DFT results

HSE06 run on SrCaPt2Ga4 (Amm2, No. 38) finished: density of states within about 0.2 eV of the Fermi level = 0.377 states/eV per atom
PBEsol0 run on cubic titanium disulfide, under biaxial strain of -2.25% in the (110) plane finished: volume = 18.2 Å³ per atom; vs experiment: unstrained TiS2 (C2/m): volume = 39.12 Å³/atom (diffraction)
TASK run on CaRu2S6 (P-31m, No. 162) (remark: doubtful) finished: electron effective mass = 2.49 electron masses
WC run on NbVN2 (Imm2, No. 44), uniaxial strain ε = +1.2% along [001] finished: density of states within about 0.2 eV of the Fermi level = 0.162 states/eV per atom, mean Fermi velocity = 2.632 10⁵ m/s
HSE06 run on CaZr2TeO8 (Cmmm, No. 65), under biaxial strain of -3% in the (001) plane finished: calculated band gap = 4.46 eV
HSE06 run on SrBeSbH (P3m1, No. 156), uniaxial strain ε = +3% along [0001] finished: calculated band gap = 1.90 eV
N12 run on TiMoCN (R-3m, No. 166) finished: density of states within about 0.2 eV of the Fermi level = 0.526 states/eV per atom
PBEsol run on MgB2GeO6 (R-3) (remark: without LO-TO splitting) finished: highest zone-center phonon = 1236 cm⁻¹
r²SCAN+D3(BJ) run on Ba4RhAsBr2 (P2/m) finished: electron effective mass = 0.52 electron masses
optB86b-vdW run on BaCuGaSn2 (I4mm) finished: density of states within about 0.2 eV of the Fermi level = 0.338 states/eV per atom
r2SCAN run on Nb3Mo5 (Fmmm, No. 69) finished: density of states within about 0.2 eV of the Fermi level = 0.474 states/eV per atom
PBEsol run on Ge3Si11 (R3m, No. 160), uniaxial strain ε = +1.6% along [1-100] finished: energy relative to the unstrained cell = 2.477 meV/atom, uniaxial stress, positive in tension = 2.415 GPa
DD-RSH-CAM run on Cs2TeCl4I2 (I4/mmm, No. 139), P = 4.5 GPa finished: calculated band gap = 2.29 eV
r2SCAN run on NiSiP2 (P-4m2, No. 115) finished: resistivity times mean free path, ρλ (in the basal plane) = 13.39 10⁻¹⁶ Ω m², resistivity times mean free path, ρλ (along c) = 19.63 10⁻¹⁶ Ω m²
LDA run on VCuAl2 (P4/mmm, No. 123) finished: density of states within about 0.2 eV of the Fermi level = 0.397 states/eV per atom, mean Fermi velocity = 3.838 10⁵ m/s
MACE-MPA-0 (machine-learned potential) run on CaCe2ZrO6 (R-3, No. 148) finished: lowest optical phonon at the zone centre (negative if imaginary) = 106.2 cm⁻¹
PBEsol run on CuTl2PS2 (I-4m2, No. 119) finished: volume = 23.5 Å³ per atom
PBEsol run on GaAl2AsP2 (Cm, No. 8) (remark: doubtful) finished: electron effective mass = 0.33 electron masses
PBEsol run on V3Ta2NbC6 (P4mm, No. 99) finished: bulk modulus = 319 GPa
PBEsol run on ScInN2 (Pmmn) finished: calculated smallest direct gap = 1.953 eV
HSE06 run on MgHgTe2 (I-42d, No. 122), P = 2 GPa finished: calculated band gap = 1.76 eV
HSE06 run on K2HfWO6 (Fm-3m, No. 225) (remark: doubtful) finished: hole mass (harmonic mean over directions) = 1.472 m_e
r2SCAN run on MnPd (Cmmm, No. 65) (remark: not the ground state) finished: lowest optical phonon at the zone centre (negative if imaginary) = 66.97 cm⁻¹
PET-OMAD-S (machine-learned potential) run on MgCdZn2S4 (P-42m), -1% biaxial strain in the (001) plane finished: lowest optical phonon at the zone centre (negative if imaginary) = 66.17 cm⁻¹